At the r²SCAN0 level, Bi12TiO20 (I23) shows an elastic constant C33 of 135 GPa, an elastic constant C44 of 21.5 GPa and an elastic constant C66 of 21.5 GPa. In the lab, Bi12TiO20 (I23) shows a C44 of 24 GPa (295 K).
At the PBE0 level, bismuth silicon oxide (Bi12SiO20) (I23, No. 197) (on the r2SCAN structure) shows a calculated least direct gap of 4.62 eV.
According to rev-vdW-DF2, HgCdSBr (Cmmm, No. 65) has a lattice constant a of 9.523 Å, a lattice constant b of 16.726 Å and a lattice constant c of 5.503 Å.
According to PBE, EuPd2Si2 (I4/mmm, No. 139) has a volume of 18 Å³ per atom.
According to r2SCAN, YCo3B2 (P6/mmm, No. 191) has a longitudinal speed of sound of 7.28 km/s, a transverse speed of sound of 4.33 km/s and a Debye temperature of 646 K. In experiments on YCo3B2 (P6/mmm), the Debye temperature is 573 K (calorimetric, specific heat).
At the PBE0 level, calcite-type magnesium carbonate shows a volume of 9 Å³ per atom. Experiment gives it a volume of 9.30 Å³/atom (diffraction).
At the r2SCAN level, fct iron platinum shows a volume of 14 Å³ per atom. When it is measured, the volume is 13.80 Å³/atom (diffraction).
According to PBEsol, Tm2S3 (Ia-3) has a volume of 24 Å³ per atom. As measured, it has a volume of 24.35 Å³/atom (diffraction).
According to LAK, Cs2ZnSn3Se8 (P212121, No. 19) (on the r2SCAN+rVV10 structure) has a calculated least direct gap of 1.81 eV. Experiment gives it a band gap of 2.12 eV (orthorhombic).
According to HSEsol, braunite (Mn7SiO12) has a magnetic moment of 1.4 μB per atom.
At the PBE+D3 level, chalcopyrite AgFeSe2 (I-42d, No. 122) shows a formation energy of -0.2 eV per atom.
At the HSEsol level, strontium dihydroxide (Sr(OH)2) (Pnma, No. 62) shows a lattice constant a of 9.761 Å, a lattice constant b of 3.874 Å and a lattice constant c of 5.939 Å.
According to BEEF-vdW, dipotassium magnesium dicarbonate (K2Mg(CO3)2) (R-3m, No. 166) has a bulk modulus of 52 GPa. Measurements on it find a bulk modulus of 57 GPa (single crystal, synchrotron single-crystal XRD in a diamond-anvil cell).
According to PBEsol, rubidium iron molybdate (RbFeMo2O8) (P-3m1, No. 164) has a spin moment of Fe of 3.73 μB. In the lab, RbFeMo2O8 (P-3) shows an ordered moment of 3.9 μB (for Fe, 2 K, neutron diffraction).
At the PET-OMATPES (a learned potential that was trained on r²SCAN), at its own relaxed structure and not DFT's level, ZrIr (Pm-3m) shows a formation energy of -0.9 eV per atom.
According to HSE06, BaMn2Sb2 (I4/mmm, No. 139) (remark: in its own antiferromagnetic order) has a magnetic moment of 0.0 μB per atom.
According to LDA, double perovskite Cs2TlAgBr6 has a lattice constant a of 10.820 Å. As measured, it has a = 11.08 Å.
At the revPBE level, Mn5Si3-type Zr5Si3 (P63/mcm, No. 193) shows a longitudinal speed of sound of 6.38 km/s, a transverse speed of sound of 3.77 km/s and a Debye temperature of 461 K. Measurements on Zr5Si3 (P63/mcm) find a Debye temperature of 434 K (calorimetric, low-temperature specific heat).
At the HSE06+D3 level, lithium hydride (LiH) (Fm-3m, No. 225) (remark: without LO-TO splitting) shows a highest zone-center phonon of 717 cm⁻¹. Experimentally, LiH (Fm-3m) has a highest zone-centre phonon of 590.4 cm⁻¹ (zone-centre TO phonon).
At the PBE0 level, dithallium dicadmium sulfate (Tl2Cd2(SO4)3) (P213, No. 198) shows a lattice constant a of 10.514 Å. As measured, Tl2Cd2(SO4)3 (P213) has a = 10.385 Å (langbeinite).
According to RPA, spherocobaltite (cobalt(II) carbonate) (on the r2SCAN+U structure) (remark: Reuss's bound; only a stand-in for this quantity) has a bulk modulus of 130 GPa. Experimentally, CoCO3 (R-3c) has a bulk modulus of 125 GPa (calcite structure, powder, 300 K, high-pressure energy-dispersive XRD).
At the r2SCAN level, delta-NaAsSe2 shows a lattice constant a of 5.868 Å, a lattice constant b of 24.379 Å and a lattice constant c of 11.962 Å. Measurements on it find a = 5.83, b = 24.27, c = 11.82 Å (diffraction, on the paper's own axes).
According to HSEsol, alpha-aluminium oxide (R-3c, No. 167) has a static dielectric constant of 10. In the lab, it shows a static permittivity of 9 (corundum, 298 K, at 60 Hz).
According to PBE, GdPt (Pnma, No. 62) has a volume of 23 Å³ per atom. Experimentally, it has a volume of 22.25 Å³/atom (diffraction).